| Formula | Space group | System | Method | Remark | Result | experiment |
|---|---|---|---|---|---|---|
| Sr3SnSe | P3m1, no. 156 | - | MACE-MPA-0 (machine-learned potential) | without LO-TO splitting | highest Γ-point phonon frequency 160 cm⁻¹ | - |
| Ta2O5 | Pmmn, no. 59 | -2% biaxial strain parallel to (100) | DFT-PBE | - | lattice constant a 3.926 Å; cell parameter along the b axis 12.86 Å; unit-cell parameter c 3.827 Å; calculated density 7.593 g/cm3; average nearest-neighbor distance ⟨dNN⟩ 1.936 Å; shortest O–X distance (X in the first shell) 1.899 Å | unstrained Ta2O5 (phase not stated): density 8.2 g/cm³ (given as specific gravity) |
| Sr2CrSnO6 | Fm-3m, no. 225 | - | LDA+U | - | electronic density of states near the Fermi level (within about 0.2 eV) 0.578 states/eV per atom; maximum spin magnetic moment on a single atom 2.435 μ_B | - |
| Eu12Fe6Au | Im-3 | - | PBE+U | - | formation energy per atom 0.21 eV per atom | - |
| ordered InTe0.5S0.5 | Cm, no. 8 | - | DFT-PBE | - | calculated density 5.304 g/cm3; average nearest-neighbor distance ⟨dNN⟩ 2.665 Å; lattice constant a 10.26 Å; cell parameter along the b axis 8.498 Å; unit-cell parameter c 12.28 Å; β (conventional cell) 114.4 deg | - |
| WSe3 | P4/ncc, no. 130 | -1.5% biaxial strain parallel to (001) | r²SCAN+D3(BJ) | - | direction-averaged hole mass mh (harmonic mean) 1.237 m0; strain energy 6.190 meV/atom; ⟨σ∥⟩ (tension positive) -2.294 GPa | - |
| Sc2Sb2S3Se3 | R3m, no. 160 | external pressure of 1 GPa | PBE+D3(BJ) | - | direction-averaged hole mass mh (harmonic mean) 0.919 m0 | - |
| PtAu | P-6m2, no. 187 | +2.25% biaxial strain parallel to (0001) | revPBE | - | mean Fermi velocity ⟨vF⟩ 6.246 10⁵ m/s; ⟨σ∥⟩ (tension positive) 5.695 GPa | - |
| GeSiO4 | Cmmm | - | DFT (LDA) | without LO-TO splitting | highest Γ-point phonon frequency 901 cm⁻¹ | - |
| SnGeSeTe | - | freestanding sheet, uniaxial ε = +1.6% along the shortest lattice translation | rev-vdW-DF2 | - | strain energy 0.848 meV/atom; σ2D (uniaxial, tensile positive) 0.736 N/m | - |
| Bi2Se2Te | I-4m2, no. 119 | - | DFT-PBEsol | - | average volume per atom 35.4 Å3/atom | Bi2Se2Te (R-3m): volume 29.43 Å³/atom (diffraction) |
| ordered RuGe0.25Si0.75 | R3, no. 146 | - | PET-MAD-S 1.6 (machine-learned potential) | without LO-TO splitting | highest Γ-point phonon frequency 400 cm⁻¹ | - |
| TiSiO4 | F-43m, no. 216 | - | DFT-r2SCAN | without LO-TO splitting | highest Γ-point phonon frequency 1094 cm⁻¹ | - |
| HgMnSSe | R3m | on the lattice of CdMnSSe | DFT-r2SCAN | - | magnetic moment per atom 0.00 μ_B/atom | - |
| YSc2InN4 | I4/mmm | on the lattice of YSc2GaN4 | DFT-r2SCAN | - | direction-averaged hole mass mh (harmonic mean) 0.599 m0 | - |
| beta-NaS | P63/mmc, no. 194 | +3% biaxial strain in (11-20), no Poisson relaxation | DFT-PBEsol | doubtful | orientationally averaged electronic relative permittivity εr,∞ 4.163; directionally averaged long-wavelength refractive index 2.040 | - |
| ordered Sr0.5Ca0.5F2 | P4/mmm, no. 123 | - | HSE06@PBE | - | theoretical smallest valence-to-conduction band gap at the same k-point 8.905 eV | - |
| spinel CdIn2O4 | Fd-3m, no. 227 | [110] axis strained uniaxially by +1.5% | PBE0@PBE | - | theoretical Eg 2.94 eV | - |
| Co3NiSi4 | R3, no. 146 | -1% biaxial strain parallel to (11-20) | GFN1-xTB (tight binding) | - | average volume per atom 11.6 Å3/atom | - |
| ordered Hf0.5Zr0.5C | R-3m, no. 166 | uniaxially strained by -3.6% along [1-100], zero transverse strain | DFT-PBE | - | electronic density of states near the Fermi level (within about 0.2 eV) 0.144 states/eV per atom; strain energy 25.43 meV/atom; uniaxial tensile stress (negative in compression) -18.02 GPa | - |
| SrZrN2 | P4/nmm, no. 129 | external pressure of 20 GPa | revTPSS | - | direction-averaged hole mass mh (harmonic mean) 0.435 m0 | - |
| rock-salt TiC | - | +3% biaxial strain in (111), no Poisson relaxation | DFT-PBE | without LO-TO splitting | highest Γ-point phonon frequency 460 cm⁻¹ | - |
| Pb2SnTiO6 | P21/c, no. 14 | - | DFT-PBEsol | - | shortest Pb–X distance (X in the first shell) 2.533 Å; distance from lead to the furthest atom in its first coordination sphere 2.836 Å | - |
| NiCu3 | Fm-3m, no. 225 | - | DFT-r2SCAN | - | formation energy per atom 0.06 eV per atom | - |
| Ti2TaC2Si | P63mc, no. 186 | - | DFT-PBE | - | electronic density of states near the Fermi level (within about 0.4 eV) 0.311 states/eV per atom | - |
| NbTiSi2 | Cmmm | - | LAK | - | electronic density of states near the Fermi level (within about 0.2 eV) 0.449 states/eV per atom | - |
| ordered Mg0.5Zn0.5O | Pmn21, no. 31 | -0.8% biaxial strain parallel to (001) | DFT-PBE | - | distance from magnesium to the furthest atom in its first coordination sphere 1.991 Å; εzz (z normal to the (001) plane) 0.772 % | - |
| MoSeTe | P-6m2, no. 187 | +0.75% biaxial strain parallel to (0001) | rev-vdW-DF2 | doubtful: the gap is so narrow that the bands may be inverted | direction-averaged hole mass mh (harmonic mean) 0.928 m0 | - |
| ordered Ta0.5Nb0.5Co3 | P4/mmm, no. 123 | shear strain of +0.75% between the [110] and [001] directions | DFT-PBE | - | average nearest-neighbor distance ⟨dNN⟩ 2.560 Å; shortest Co–X distance (X in the first shell) 2.559 Å; distance from cobalt to the furthest atom in its first coordination sphere 2.576 Å | - |
| Hf2TiVN4 | Cmmm, no. 65 | +1% biaxial strain parallel to (001) | DFT-PBEsol | - | magnetic moment per atom 0.11 μ_B/atom | - |
| KEuHfCrO6 | F-43m, no. 216 | - | PBE+U | - | magnetic moment per atom 0.80 μ_B/atom | - |
| CrGaS2Cl2 | - | freestanding sheet | DFT-HSE06 | - | maximum spin magnetic moment on a single atom 2.978 μ_B | - |